cubic SnIrMn (F-43m) by r2SCAN0 => Mn spin moment 4.28 μB
cubic perovskite potassium tantalate by r²SCAN => E_coh 6.37 eV per atom
monoclinic MnCuO2 by PBEsol => mean atomic volume 11.2 Å^3/atom; vs measured: volume = 11.38 Å³/atom (diffraction)
O3-lithium cobalt oxide by optB86b-vdW => mean atomic volume 8.0 Å^3/atom; vs measured: volume = 8.06 Å³/atom (diffraction)
zircon-type YAsO4 (I41/amd) by HSE06+D3 => theoretical bandgap energy 6.31 eV
cubic WAl6Ca4O16 (I-43m) by RPBE => theoretical bandgap energy 4.14 eV
monoclinic gold(III) chloride (P21/c) by rVV10 => cell parameter a 6.394 Å, lattice parameter b 10.992 Å, cell parameter along the c axis 6.476 Å, lattice angle β 114.27 °; vs measured: a = 6.57, b = 11.04, c = 6.44 Å (X-ray cell quoted from Acta Cryst. 11, on the paper's own axes)
β-potassium hexafluoroaluminate by BLYP => ΔEf -3.29 eV per atom; vs measured: K3AlF6 (tetragonal, I41/a): formation enthalpy = -3326.3 kJ/mol (298 K)
tetragonal CuNd2BaO5 (P4/mbm) by r2SCAN+rVV10 => ΔEf -2.93 eV per atom
cerussite (PbCO3) (Pnma) by r2SCAN0 => theoretical bandgap energy 5.69 eV; vs measured: band gap = 4.4 eV
rock-salt AgCl (Fm-3m) by PBE0 => elastic stiffness constant C33 55.9 GPa, elastic stiffness constant C44 7.5 GPa, elastic stiffness constant C66 7.5 GPa; vs measured: C44 = 6.24 GPa (NaCl type, single crystal, 300 K)
tetragonal CsAuI3 perovskite (I4/mmm) by BLYP => mean atomic volume 52.0 Å^3/atom; vs measured: volume = 41.49 Å³/atom (297 K, diffraction)